Calculated properties

We ran SevenNet-l3i5 (machine-learned potential) on AuCu4Mg4 [I4/mmm] and found that its enthalpy of formation is -0.15 eV per atom.
In experiments on ScRh3 (Pm-3m), the formation enthalpy is -207 kJ/mol, or -0.536 eV per atom (give or take 0.015, by direct synthesis calorimetry). When L12 ScRh3 is calculated with optB88-vdW (remark: doubtful: it includes the strain energy of another functional's geometry), the enthalpy of formation is -0.66 eV per atom.
When a two-dimensional crystal of MnGeSe4 [P2/m] (layer number N = 1) is calculated with r2SCAN+rVV10, the enthalpy of formation is -0.37 eV per atom.
We ran GGA-PBEsol on InGa2AlAs4 [I-4] and found that its enthalpy of formation is -0.31 eV per atom.
We ran r²SCAN on Zr6TeSe5 [P-62m] and found that its enthalpy of formation is -1.35 eV per atom.
We ran optPBE-vdW on In5P3Sb2 [C2] (remark: doubtful: it includes the strain energy of another functional's geometry) and found that its enthalpy of formation is -0.14 eV per atom.
When WRhPt [I4mm] is calculated with PET-OMat-S (machine-learned potential), the enthalpy of formation is -0.25 eV per atom.
We ran r2SCAN+SOC on Sc2Ir3Zn [P-3m1] and found that its enthalpy of formation is -0.82 eV per atom.
When AgCuO2 [P2_1/c] is calculated with MACE-MPA-0 (machine-learned potential), the enthalpy of formation is -0.46 eV per atom.
We ran WC on Mg8SiGe3 [Pm-3m] and found that its enthalpy of formation is -0.26 eV per atom.
We ran GGA-PBEsol on VPd2Au2 [I4/mmm] and found that its enthalpy of formation is -0.16 eV per atom.
We ran rVV10 on FeTaNbS6 [P1] and found that its enthalpy of formation is -0.98 eV per atom.
We ran GGA-PBEsol on Ti3Pt3Ge2Si [P-62m] and found that its enthalpy of formation is -0.89 eV per atom.
We ran PET-OMat-S (machine-learned potential) on Fe4Co5 [I4/mmm] and found that its enthalpy of formation is -0.02 eV per atom.
We ran HSE on In4GaPAs4 [Cm] and found that its enthalpy of formation is -0.37 eV per atom.
We ran r2SCAN-L on BaSrPt [P3m1] (remark: doubtful: it includes the strain energy of another functional's geometry) and found that its enthalpy of formation is -0.71 eV per atom.